crystal, symmetry, case, experiment, functional, remark, result
NbSnSe₄, -, "2D form, in the NbSnS₄ lattice", -, PBE, -, density of states within about 0.2 eV of the Fermi level 0.431 states/eV per atom
trigonal Ga₆AsSb₅, P3m1, -, -, SevenNet-0 (machine-learned potential), -, lowest optical phonon at the zone centre (negative if imaginary) 25.25 cm⁻¹
cubic MnNiSb, F-43m, in the MnPtSb lattice, -, PBE, without LO-TO splitting, highest zone-center phonon frequency 160 cm-1
cubic GdPd₃, Pm-3m, biaxially strained by -0.8% in the (110) plane, unstrained GdPd3 (Pm-3m): volume = 16.98 Å³/atom (diffraction), MACE-MPA-0 (machine-learned potential), -, volume 18.0 Å³/atom
trigonal GeSi₃, P3m1, -, "Si0.75Ge0.25 (diamond-type random alloy, Fd-3m): highest zone-centre phonon = 502 cm⁻¹ (film, 300 K, Raman scattering)", Tersoff (force field), without LO-TO splitting, highest zone-center phonon frequency 518 cm-1
hexagonal bismuth tellurochloride, P6₃mc, +1.5% axial strain along [0001] at fixed cross-section, -, r2SCAN+D3(BJ), -, mean distance to the nearest neighbour 2.989 Å; shortest distance from Bi to its first shell of neighbours 2.976 Å; longest distance from Bi to its first shell of neighbours 3.016 Å
Hf3ZrO8, P-4m2, -, -, MS2, doubtful, hole mass (harmonic mean over directions) 1.237 m_e
TaNbCN, Cm, +1.2% uniaxial strain along [100], -, optB88-vdW, -, "density of states within about 0.2 eV of the Fermi level 0.526 states/eV per atom; mean Fermi velocity 3.325 10⁵ m/s; energy relative to the unstrained cell 2.045 meV/atom; uniaxial stress, positive in tension 4.761 GPa"
Ge3Si, P-6m2, +1% uniaxial strain along [0001], -, LDA, -, "energy relative to the unstrained cell 1.153 meV/atom; uniaxial stress, positive in tension 1.736 GPa"
orthorhombic W₂MoSi₆, C222, "(100) plane strained biaxially by +2.4%, remaining dimensions unchanged", -, PBEsol, -, mean distance to the nearest neighbour 2.605 Å; shortest distance from Si to its first shell of neighbours 2.599 Å; longest distance from Si to its first shell of neighbours 2.738 Å
AlB3N4, P-6m2, -, -, PBE+D3(BJ), -, volume 10.7 Å³/atom
orthorhombic Th₃Tl₅, Cmcm, biaxially strained by +0.5% in the (001) plane, -, PBEsol, -, "density of states within about 0.4 eV of the Fermi level 0.619 states/eV per atom; energy relative to the unstrained cell 0.546 meV/atom; mean in-plane stress, positive in tension 0.647 GPa"
trigonal Cs₂PdC₂, P-3m1, -, -, GW (G0W0 from PBE), -, calculated band gap 2.38 eV
Hf2ZrMoN4, P4mm, at 2 GPa, -, r2SCAN, -, change in volume -0.754 %
orthorhombic ZnCd₃S₄, Amm2, Ima2 ordered phase, -, PBE, -, calculated band gap 1.12 eV
AlP3N4, P-6m2, -, -, PBE+D3(BJ), -, volume 11.4 Å³/atom
tetragonal Ca₂WTeO₈, I-4, -, -, r2SCAN, -, volume 13.1 Å³/atom
rhombohedral ScLuBiAlO₆, R3, -, -, PBE, -, hole mass (harmonic mean over directions) 4.142 m_e
trigonal Al₂NP, P3m1, -, -, PBE, -, lattice constant a 3.489 Å; lattice constant c 5.794 Å; density 2.690 g/cm³; mean distance to the nearest neighbour 2.038 Å; shortest distance from Al to its first shell of neighbours 1.911 Å; longest distance from Al to its first shell of neighbours 2.073 Å
BaSrTi2O6, Pmm2, -, -, PBE, doubtful, hole mass (harmonic mean over directions) 1.252 m_e
1T-platinum diselenide, P-3m1, biaxially strained by +3% in the (0001) plane, -, PBE+D3(BJ), without LO-TO splitting, highest zone-center phonon frequency 208 cm-1
Si3Sn, P-4m2, -0.8% biaxial strain in the (001) plane, -, HSE06@PBE, -, calculated smallest direct gap 1.053 eV
orthorhombic Ti₃NbSi₂Pb₂, Pmmm, at a pressure of 16 GPa, -, PBEsol, -, density of states within about 0.2 eV of the Fermi level 0.669 states/eV per atom
spinel Y₂CdS₄, -, "(001) plane strained biaxially by +3%, remaining dimensions unchanged", -, PBEsol, doubtful, mean electronic relative permittivity 6.341; long-wavelength refractive index (mean over directions) 2.518